maricite NaFePO4: calculated and measured properties

### Volume
| source | value | notes |
|---|---|---|
| r2SCAN+U | 11.1 Å³/atom | calculated |
| r2SCAN+rVV10 | 10.88 Å³/atom | calculated |
| DFT (r2SCAN) | 11.03 Å³/atom | calculated |
| measured | 11.43 Å³/atom | 296 K, diffraction |
| measured | 11.12 Å³/atom | diffraction |

### Density
| source | value | notes |
|---|---|---|
| DFT (r2SCAN) | 3.74 g/cm³ | calculated |
| r2SCAN+U | 3.72 g/cm³ | calculated |
| r2SCAN+rVV10 | 3.79 g/cm³ | calculated |
| measured | 3.66 g/cm³ | maricite |
| measured | 3.64 g/cm³ | marićite, calculated from X-ray cell |

### Néel temperature
| source | value | notes |
|---|---|---|
| r2SCAN+U | 24 K | calculated |
| measured | 50 K | olivine, specific heat |